First-principles data

Crystal  Symmetry  Case  Theory  Remark  Result  experimental value
AsSbCl3I3  P3, No. 143  -  MACE-MPA-0+D3(BJ) (machine-learned potential)  -  formation enthalpy -0.8 eV atom⁻¹  -
BiFeO3  R3c, No. 161  FM ordering  HSE06  -  magnetic moment 1.0 μ_B/atom  BiFeO3 (perovskite): saturation moment per atom = 0.01 μB (in a saturating field, 5 K, weak ferromagnetism of canted antiferromagnet, epitaxial film, SQUID magnetometry)
ordered Sn0.5Ge0.25Si0.25  Pmm2, No. 25  -  LDA  -  maximum first-shell bond length around silicon 2.579 Å  -
ordered Hf0.25Zr0.25Ti0.5Se2  Pmm2, No. 25  +1.8% shear deformation between [100] and [010]  PBE+D3(BJ)  -  calculated band gap 0.0 eV  -
Mo  Im-3m, No. 229  -  PBEsol  -  atomic volume 15 Å3/atom  volume = 15.59 Å³/atom (diffraction)
B2 ScAg  Pm-3m  -  MACE-MPA-0 (machine-learned potential)  -  bulk modulus 72 GPa  -
LaYAl2O6  R32, No. 155  uniaxial strain ∥ [0001]: +1.2%  PBEsol  -  effective mass of electrons 1.28 m_0  -
InGaGe  P63/mmc, No. 194  -  PBE  doubtful  density of electronic states g(E) within roughly 0.2 eV on either side of the Fermi level 0.380 states/eV per atom  -
Bi  P4/nmm, No. 129  pressurized to 1 GPa  SCAN  doubtful  density of electronic states g(E) within roughly 0.2 eV on either side of the Fermi level 0.540 states/eV per atom; mean carrier speed at the Fermi energy 14.19 10⁵ m/s  -
ThCr2Si2-type LaCo2P2  -  FM ordering  PBE  -  atomic volume 16 Å3/atom  -
Fe3AlB  Pm-3m, No. 221  -  PET-OMat-S (machine-learned potential)  -  formation enthalpy -0.1 eV atom⁻¹  -
Cs2AuSbCl6  P4/mmm, No. 123  -  PBE+D3(BJ)  doubtful  Fermi-level density of states 0.172 states/eV per atom  -
ZnRuPBi  R3m, No. 160  -  SevenNet-0 (machine-learned potential)  -  elastic stiffness c11 53.52 GPa; elastic stiffness c12 70.29 GPa; elastic stiffness c13 28.24 GPa; elastic stiffness c33 69.84 GPa; elastic stiffness c44 0.78 GPa  -
beta-pyrochlore RbOs2O6  -  -  HSE06  -  calculated band gap 0.0 eV  band gap = 0 eV (a metal, no gap)
TaVCN  P-6, No. 174  -  PET-OMat-S (machine-learned potential)  without LO-TO splitting  highest Γ-point phonon frequency 787 cm⁻¹  -
Na6Cl5I  Cmmm, No. 65  -  PET-MAD-S 1.6 (machine-learned potential)  -  bulk modulus 25 GPa  -